Computed values

Crystal & Symmetry & Case & Method & Result & measured \\
\hline
(210)-oriented cubic RhTe$_2$ surface & Pa$\bar{3}$ & - & PBEsol & workfunction 4.70 eV & - \\
cuprostibite (Cu$_2$Sb) & - & - & PBEsol & mass per unit volume 8.74 g cm⁻³; energy relative to competing phases 7 meV per atom; DOS at E$_F$ 0.29 per eV per atom & density = 8.339 g/cm³ \\
(0001)-oriented hexagonal Ba$_2$Al$_2$I surface & P6$_3$/mmc & - & r2SCAN & workfunction 3.36 eV & - \\
monoclinic Ag$_2$HgSiTe$_3$S & Cm & - & r2SCAN+rVV10 & bulk modulus B$_0$ 36 GPa & - \\
hexagonal K$_6$MgO$_4$ & P6$_3$mc & - & HSE06 & magnetization M 0.00 μB/atom & - \\
monoclinic CuIn$_2$AsTe$_2$ & Cc & - & r2SCAN+rVV10 & bulk modulus B$_0$ 53 GPa & - \\
orthorhombic ScPt$_3$ & Amm2 & non-spin-polarized & r2SCAN & V/N 15.9 Å³ per atom & ScPt3 (Pm-3m): volume = 15.50 Å³/atom (diffraction) \\
orthorhombic SrPbGeO$_4$ & P2$_1$2$_1$2$_1$ & - & HSE06 & calculated direct band gap 4.84 eV & - \\